DFT results

Experiment gives ScSi2 (P6/mmm) a volume of 14.97 Å³/atom (diffraction).
Task: estimate the DFT-HSE06 result for scandium disilicide in P2_1/m, monoclinic.
Answer: average volume per atom 16.7 Å3/atom

Q: What does DFT-r2SCAN give for Ge1 Ni1 O6 Y2 in R-3, rhombohedral?
A: The average volume per atom is 10.9 Å3/atom.

Task: estimate the DFT-HSE06 result for ordered In0.75Al0.25P0.25As0.75 in Pmm2, orthorhombic.
Answer: average volume per atom 26.2 Å3/atom

Q: What does DFT-HSE06 give for Cl2 Te2 Zn3 in I2_13, cubic?
A: The average volume per atom is 26.8 Å3/atom.

Task: estimate the HISS result for Ni6 Ti1 Zn1 in Cmmm, orthorhombic.
Answer: average volume per atom 11.1 Å3/atom

Experimentally, InAs (F-43m) has a volume of 27.79 Å³/atom (diffraction).
Task: estimate the GAM result for rock-salt InAs in Fm-3m.
Answer: average volume per atom 25.8 Å3/atom

Task: estimate the r²SCAN+rVV10 result for Ag1 Ga1 Pd2 Sr1 in I-4m2, tetragonal.
Answer: average volume per atom 20.8 Å3/atom

Task: estimate the DFT-r2SCAN result for ordered LiIn0.5Al0.5Se2 in I-4, tetragonal.
Answer: average volume per atom 24.7 Å3/atom